First-principles data

We ran rVV10 on Ba₂SrTl₃S₃Cl₃ [Cm] and found that its volume per atom is 32.8 Å³ per atom.

When ordered Mg₂.₅Cd₀.₅Ir₂Ag [I4/mmm] is calculated with revTPSS (remark: doubtful: it includes the strain energy of another functional's geometry), the Mg₃Ir₂Ag–Cd₃Ir₂Ag mixing energy (P4/mmm endmembers as reference) is 14.86 meV/atom.

We ran SCAN on Rh2CdHg3 [Cmmm] (-3% uniaxial strain along [010]) and found that its average DOS within approximately ±0.2 eV of the Fermi level is 0.369 states/eV per atom.

When TlAsTe₂ [R3m] is calculated with PET-OMAD-S (machine-learned potential), the Hill shear modulus is 15.26 GPa, the Hill Young's modulus EH is 40.18 GPa, the elastic modulus C11 is 50.92 GPa, the elastic modulus C12 is 27.42 GPa, the elastic modulus C13 is 29.13 GPa and the elastic modulus C33 is 56.22 GPa.

When LiMg₂GaS₄ [I4̄2m] is calculated with DFT-PBEsol, the Debye characteristic temperature from elastic data is 335.8 K.

When ordered MgZr₀.₅Ti₀.₅N₂ [P2/m] is calculated with DFT-PBEsol, the Debye characteristic temperature from elastic data is 825.7 K.

We ran optB88-vdW on SrPdCuZn [R3m] and found that its volume per atom is 21.8 Å³ per atom.

When IrPt₅ [P2/m] is calculated with DFT-r2SCAN, the cell parameter a is 3.916 Å, the lattice constant b is 3.914 Å, the c-axis lattice parameter is 6.230 Å, the mass per unit volume is 21.39 g/cm³, the mean nearest-neighbour (NN) spacing is 2.757 Å and the mean nearest-neighbour (NN) distance of iridium for a coordination number of 12 is 2.763 Å.

When BaPdAlGa [R3m] (lattice parameters set to BaPdZnGa values) is calculated with r²SCAN+SOC, the average DOS within approximately ±0.2 eV of the Fermi level is 0.686 states/eV per atom and the Fermi velocity averaged over the Fermi surface is 3.831 10⁵ m/s.

We ran DFT (LDA) on Ti2PtLiIn2 [P-6m2] and found that its average DOS within approximately ±0.2 eV of the Fermi level is 0.822 states/eV per atom.

When K2PbF2Cl2 [I4/mmm] is calculated with r²SCAN+rVV10+SOC, the directionally averaged hole effective mass (harmonic mean) is 0.559 m₀.

When Sr₂MnZnO₂Se₂ [Cm] is calculated with DFT-r2SCAN, the cell parameter a is 7.004 Å, the lattice constant b is 4.048 Å, the c-axis lattice parameter is 11.85 Å, the mass per unit volume is 4.799 g/cm³, the mean nearest-neighbour (NN) spacing is 2.189 Å and the interaxial angle β in the conventional cell is 90.09 °.

When Pd3Au2Sn [P2/m] is calculated with DFT-PBEsol, the volume per atom is 16.2 Å³ per atom.

We ran PET-OMat-S (machine-learned potential) on TiRh2Ge2 [I4/mmm] (+3% biaxial strain in the (001) plane, other dimensions held) (remark: without LO-TO splitting) and found that its highest-frequency Γ mode without LO–TO splitting is 283 cm⁻¹.

When SrAlPd₂Ga [I4̄m2] is calculated with rVV10, the volume per atom is 21.0 Å³ per atom.

When YAuO₂ [R3̄m] is calculated with DFT-PBEsol (remark: doubtful: two programs disagree under PBEsol), the median optical excitation energy is 5.839 eV.

We ran DFT-PBEsol on Fr₂NaAlF₆ [Fm3̄m] and found that its static dielectric constant ε0 is 8.6.

We ran DFT-r2SCAN on 10H-ZnS (ε_biax = -1.5% in the (112̄0) plane) and found that its volume per atom is 19.2 Å³ per atom. When unstrained ZnS (10-layer polytype, P63mc) is measured, the volume is 19.76 Å³/atom (diffraction).

When Ti3Zn2Ga [Cmmm] is calculated with r²SCAN+D3(BJ), the formation energy per atom is -0.36 eV atom⁻¹.

When B4 MgO is calculated with CAM-B3LYP, the computed band-gap energy is 8.41 eV. Measurements on MgO (Fm-3m) find a band gap of 7.8 eV (direct).

When Li₃Zn [P6̄m2] is calculated with DFT-HSE06, the volume per atom is 17.3 Å³ per atom.

When Ca2OTe [P4/nmm] is calculated with DFT (LDA), the volume per atom is 21.5 Å³ per atom.

We ran r²SCAN+D3(BJ) on 1T-TiS₂ (uniaxial [112̄0] strain of +2%, laterally clamped) and found that its softest optical mode frequency at q = 0 (negative if unstable) is 126.8 cm⁻¹.

When Ca4N4SeS [C2] is calculated with OFR2, the average DOS within approximately ±0.4 eV of the Fermi level is 0.547 states/eV per atom.